vdW-DF gives CuAgIn₄Sn₄ in No. 38 an average DOS within approximately ±0.4 eV of the Fermi level of 0.499 states/eV per atom. r2SCAN+D3(BJ) gives Al₅PAs₄ in No. 119 a computed E_g^dir of 1.900 eV. PBEsol predicts that 4H-silicon carbide (at 10 GPa) (remark: without LO-TO splitting) has a highest phonon wavenumber at q = 0 (without LO–TO splitting) of 947 cm-1. When SiC (3C (zinc blende), F-43m) at ambient pressure is measured, the highest zone-centre phonon is 797.5 cm⁻¹ (292 K, FTIR reflectance). rSCAN gives MgZn₂O₃ in No. 119 (at 15 GPa) an atomic volume of 10.8 Å³/atom. PET-MAD-S 1.6+D3(BJ) (machine-learned potential) gives CdZnSi2P4 in I-4 a formation energy from the elements of -0.33 eV atom⁻¹. r2SCAN+rVV10 gives La₂NiGe₃ in No. 25 a formation energy from the elements of -0.86 eV atom⁻¹. B1WC gives Ag₂MgGeS₂Se₂ in No. 42 an atomic volume of 23.3 Å³/atom. LDA gives CuIn3Sb2Te2 in P-4m2 (-3% uniaxial strain along [100]) a strain energy of 5.449 meV/atom and a σ (uniaxial, tension positive) of -1.718 GPa. PBEsol predicts that RbIrSe₂ in No. 160 has an elastic stiffness coefficient c13 of 35.51 GPa, an elastic stiffness coefficient c33 of 79.55 GPa, an elastic stiffness coefficient c44 of 27.30 GPa, a Poisson's ratio (Voigt–Reuss–Hill average) of 0.275, a polycrystalline longitudinal sound velocity of 3.730 km s⁻¹ and a transverse elastic wave velocity in the polycrystal of 2.079 km s⁻¹. HSEsol gives BaCu2 in P6/mmm (on the lattice of BaAu2) a wavenumber of the lowest-lying optical phonon at the Brillouin zone centre (negative if imaginary) of 62.09 cm-1. MACE-MPA-0 (machine-learned potential) predicts that LaGaSeS in No. 6 has an atomic volume of 24.2 Å³/atom. PET-MAD-S 1.6+D3(BJ) (machine-learned potential) gives BaSrMgP₂ in No. 8 a bulk modulus of 44 GPa. PBEsol predicts that AgZnInSe₃ in No. 8 (remark: doubtful: it relaxed to a cell whose proportions differ from the given one's by over 8%) has a highest Γ-point phonon frequency of the simulation cell of 227.1 cm-1. PET-OMat-S (machine-learned potential) gives CsCl-type RhIn (-0.8% biaxial strain in the (110) plane) a strain energy of 1.564 meV/atom and a half-trace of the in-plane stress tensor (compression negative) of -1.880 GPa. HSE06 gives stannite CZGS an atomic volume of 18.9 Å³/atom. HSE06 gives LaAgOSe in No. 129 (+1% uniaxial strain along [001]) an atomic volume of 20.2 Å³/atom.